| crystal | symmetry | system | experimental value | theory | remark | result |
|---|---|---|---|---|---|---|
| La2C2N4ClF | Pm | - | - | r²SCAN | doubtful | mh* (harmonic average over directions) 2.976 m_e |
| Sr2Ba2PBr5 | Immm | - | - | r²SCAN | doubtful | mh* (harmonic average over directions) 0.995 m_e |
| GeBi2S4 | R-3m | sheet, 1 layer | - | LDA | - | mh* (harmonic average over directions) 0.882 m_e |
| Ca2PbBr6 | P-31m | - | - | LDA | doubtful | mh* (harmonic average over directions) 0.752 m_e |
| ordered SnSe0.25S0.25Te0.5 | Pm | - | - | optB88-vdW | - | mh* (harmonic average over directions) 0.571 m_e; alloy formation enthalpy from the Pmc21 parent compounds Sn2STe and Sn2SeTe 0.416 meV per atom |
| ordered Li2BeSn0.25Ge0.75 | P-43m | - | - | r²SCAN | - | mh* (harmonic average over directions) 0.108 m_e; alloy formation enthalpy from the F-43m parent compounds Li2BeSn and Li2BeGe 10.54 meV per atom |
| ordered RbNa0.5Li0.5Te | P-4m2 | - | - | PBEsol | doubtful | mh* (harmonic average over directions) 0.860 m_e |
| NaLiMnI4 | I-4 | - | - | LDA | - | mh* (harmonic average over directions) 1.232 m_e; max. atomic spin moment ms 4.163 μ_B |
| MgBeGe2N4 | Ama2 | - | - | PBEsol | - | mh* (harmonic average over directions) 0.915 m_e |
| BiMgSr2P | Cmc21 | - | - | rMGGAC | - | mh* (harmonic average over directions) 0.428 m_e |
| Ca6Si2NF | Fm-3m | - | - | r2SCAN+SOC | - | mh* (harmonic average over directions) 0.115 m_e |
| InSn2SbTe5 | Cmc21 | - | - | vdW-DF-C09 | - | mh* (harmonic average over directions) 0.327 m_e |
| Mg6Se4TeS | Cm | - | - | SCAN+rVV10 | - | mh* (harmonic average over directions) 0.586 m_e; alloy formation enthalpy from the P3m1 parent compounds Mg3Se2Te and Mg3Se2S 2.389 meV per atom |
| Yb2NbAsO8 | I-4m2 | - | - | r²SCAN | - | mh* (harmonic average over directions) 7.776 m_e; Voigt–Reuss–Hill shear modulus 56.14 GPa; Young's modulus E in the Hill approximation 150.1 GPa; alloy formation enthalpy from the I41/amd parent compounds YbNbO4 and YbAsO4 2.998 meV per atom; Poisson's ratio (Hill) 0.336; vL (polycrystal) 5.823 km/s |
| Mg2SeI2 | R-3m | sheet, 2 layers | - | optB88-vdW | - | mh* (harmonic average over directions) 0.478 m_e |
| InCuHfS3 | P21/m | - | - | r²SCAN | - | mh* (harmonic average over directions) 1.795 m_e |
| InAlTe3 | P21/c | - | - | r2SCAN+D4 | - | mh* (harmonic average over directions) 0.661 m_e |
| Sn2NiRuTa2 | I-42d | - | - | r²SCAN | - | mh* (harmonic average over directions) 0.539 m_e; Voigt–Reuss–Hill shear modulus 80.43 GPa; Young's modulus E in the Hill approximation 208.8 GPa; elastic stiffness constant C11 282.1 GPa; elastic stiffness constant C12 119.0 GPa; elastic stiffness constant C13 117.4 GPa |
| ordered BiOBr0.5I0.5 | P4mm | - | - | mTASK | - | mh* (harmonic average over directions) 0.703 m_e |
| Mg2BeTeSeS | Cm | - | - | r²SCAN | doubtful | mh* (harmonic average over directions) 0.585 m_e |
| ordered In0.5GaAl0.5O3 | C2/c | - | - | LDA (VWN) | doubtful | mh* (harmonic average over directions) 2.134 m_e |
| ordered Mg0.4Zn0.6Se0.8Te0.2 | R3m | - | - | WC | - | mh* (harmonic average over directions) 0.414 m_e |
| KC2N5H4O6 | P1 | sheet, 2 layers | - | r2SCAN+D3(BJ) | - | mh* (harmonic average over directions) 2.438 m_e |
| PbCsBr3 | Cmcm | - | PbCsBr3 (Pnma): hole mass = 0.26 m_e (angle-resolved photoelectron spectroscopy), Young's modulus = 15.8 GPa | r²SCAN | - | mh* (harmonic average over directions) 0.653 m_e; Voigt–Reuss–Hill shear modulus 7.19 GPa; Young's modulus E in the Hill approximation 18.92 GPa; Poisson's ratio (Hill) 0.317; vL (polycrystal) 2.325 km/s; polycrystalline shear wave velocity 1.204 km/s |